## Mn1.5Ca0.5SiO4 [Pnma], substitutionally disordered alloy
r2SCAN+U results
volume: 12.1 Å^3/atom

## Bi2Te2.667Se0.333 [R-3m], substitutionally disordered alloy
r2SCAN+rVV10 results
volume: 34.4 Å^3/atom

## WTe0.233Se1.767 [P63/mmc], substitutionally disordered alloy
r2SCAN+rVV10 results
volume: 21.4 Å^3/atom

## Cu2Cd0.75Mn0.25SiS4 [Pmn21], random alloy
r²SCAN results
volume: 18.9 Å^3/atom

## Bi1.5La0.5O2Te [I4/mmm], substitutionally disordered alloy
r²SCAN results
volume: 20.9 Å^3/atom

## Ba2Bi2O2Se3 [C2/m]
r2SCAN+rVV10 results
volume: 26.3 Å^3/atom
measured: Ba2Bi2O2Se3 (P21/c): volume 26.45 Å³/atom (295 K, diffraction)

## AgGa0.733Rh0.267O2 [R-3m], substitutionally disordered alloy
r²SCAN results
volume: 12.2 Å^3/atom

## Ga0.633As0.367P [F-43m], substitutionally disordered alloy
r²SCAN results
remark: The cell didn't keep the structure that is given, since its atoms moved up to 0.9 Å from their sites and it was strained by 7%, so its values are those of a distorted form
volume: 21.2 Å^3/atom

## trigonal BaSrCu2 [P-3m1]
r2SCAN+rVV10 results
volume: 32.6 Å^3/atom

## Ba0.762Pb0.238TiO3 [P4mm], random alloy
r²SCAN results
volume: 13.0 Å^3/atom

## tetragonal SeO2 [P42/mbc]
r2SCAN+rVV10 results
volume: 14.5 Å^3/atom
measured: volume 14.75 Å³/atom (286 K, diffraction)

## Ba4Sr5Au2 [P2/m]
r2SCAN+rVV10 results
volume: 53.1 Å^3/atom

## LaY0.75In0.25O3 [Pnma], random alloy
r²SCAN results
volume: 15.0 Å^3/atom

## Lu0.5Bi0.5VO4 [I41/a], substitutionally disordered alloy
r²SCAN results
volume: 12.0 Å^3/atom

## Sn2TeS3 [C2/m]
r2SCAN+rVV10 results
volume: 25.7 Å^3/atom

## Nb3Sn0.75Rh0.25 [Pm-3n], random alloy
r²SCAN results
volume: 18.2 Å^3/atom

## Mg1.476Ni0.524Si [Fm-3m], random alloy
r²SCAN results
remark: The cell didn't keep the structure that is given, since its atoms moved up to 1.8 Å from their sites, so its values are those of a distorted form
volume: 18.4 Å^3/atom

## cubic RhSbS [P213]
r²SCAN results
volume: 18.6 Å^3/atom

## 12R-PbI2
r2SCAN+rVV10 results
volume: 42.4 Å^3/atom
measured: volume 41.84 Å³/atom (diffraction)

## Ta0.5V0.5 [Im-3m], substitutionally disordered alloy
r²SCAN results
volume: 15.8 Å^3/atom

## Mo2SbS2 [P21/m]
r²SCAN results
volume: 19.2 Å^3/atom
measured: volume 18.68 Å³/atom (diffraction)

## Mg1.857Mn0.143Si [Fm-3m], substitutionally disordered alloy
r²SCAN results
volume: 20.9 Å^3/atom

## AlSb0.745P0.255 [F-43m], substitutionally disordered alloy
r2SCAN+rVV10 results
volume: 26.6 Å^3/atom

## tetragonal NdRh2B2C [I4/mmm]
r²SCAN results
volume: 12.7 Å^3/atom

## Sr3NiRhO6 [R-3c]
r2SCAN+U results
volume: 13.3 Å^3/atom

## Re0.25Hf0.75 [P63/mmc], substitutionally disordered alloy
r²SCAN results
remark: The cell didn't keep the structure that is given, since the atoms of one kind of site moved 0.46 Å together, its atoms lie 0.47 Å (rms) from their sites and it was strained by 11%, so its values are those of a distorted form
volume: 19.8 Å^3/atom

## GdTi0.25Al0.75O3 [Pnma], substitutionally disordered alloy
r2SCAN+U results
volume: 10.8 Å^3/atom

## Sc0.25Zr0.75Ir3B4 [P63/m], substitutionally disordered alloy
r²SCAN results
volume: 10.9 Å^3/atom

## SnSe1.939O0.061 [P-3m1], random alloy
r2SCAN+rVV10 results
volume: 26.1 Å^3/atom

## monoclinic CaFe2Cl6 [C2/m]
r2SCAN+U+rVV10 results
volume: 23.6 Å^3/atom

## tetragonal Pt5InP [P4/mmm]
r²SCAN results
volume: 15.8 Å^3/atom

## CuAl0.5In0.5Se2 [I-42d], substitutionally disordered alloy
r²SCAN results
volume: 23.0 Å^3/atom